Computed values

With DFT (r2SCAN), we obtain for NbWCN [Pmn21] a calculated band gap Eg of 0.00 eV.
Calculations on ordered Ga1.5In0.5S3 [R3, #146] with hybrid DFT (HSE06) yield a calculated band gap Eg of 1.39 eV.
Calculations on SnGeSe3 [R-3, #148] with hybrid DFT (HSE06) yield a calculated band gap Eg of 0.00 eV.
Calculations on ordered ScZr0.75Ti0.25In [C2/m, #12] with PBEsol+DMFT yield a calculated band gap Eg of 0.00 eV.
Calculations on ordered AlAs0.2Sb0.8 [Imm2, #44] (at 0.5 GPa) with hybrid DFT (HSE06) yield a calculated band gap Eg of 1.57 eV.
With hybrid DFT (HSE06), we obtain for PbSe2 (lead selenide) [Pa-3, #205] ((111)-plane biaxial strain: +2.4%, cell clamped out of plane) a calculated band gap Eg of 1.10 eV.
Calculations on Sr5Mg intermetallic [R32, #155] with hybrid DFT (HSE06) yield a calculated band gap Eg of 0.00 eV.
Calculations on Cu2InGaTe4 [I-42m] with r²SCAN0 yield a calculated band gap Eg of 1.59 eV. In the lab, Cu2InGaTe4 (alloy, I-42d) shows a band gap of 1.27 eV (film, optical absorption).
Calculations on ordered W0.25Mo0.75Se2 [P-6m2, #187] (-0.75% uniaxial strain parallel to [11-20]) with HSE06+D3(BJ) yield a calculated band gap Eg of 1.12 eV.
Calculations on Ca2Cu2Ga intermetallic [C2/m, #12] with hybrid DFT (HSE06) yield a calculated band gap Eg of 0.00 eV.
Calculations on Sc2RhZn intermetallic [Fm-3m, #225] with hybrid DFT (HSE06) yield a calculated band gap Eg of 0.00 eV.
Calculations on ordered Ga0.75Al0.25P [P-4m2, #115] (under biaxial strain of +1.5% in the (001) plane) with DD-r²SCANH yield a calculated band gap Eg of 2.09 eV.
With DFT-PBEsol, we obtain for Cd2Zn4SeS5 [P1] (+1% uniaxial strain along [001]) a calculated band gap Eg of 1.42 eV.
Calculations on Pt4TiGa3Ge4 [P-43m] with DFT-PBEsol yield a calculated band gap Eg of 0.00 eV.
Calculations on TiTa5C3 (titanium tantalum carbide) [R3, #146] with hybrid DFT (HSE06) yield a calculated band gap Eg of 0.00 eV.
With DFT-PBEsol, we obtain for Cd2Mn3SSe4 [R3m, #160] (same cell size and shape as Cd2Zn3SSe4) a calculated band gap Eg of 0.00 eV.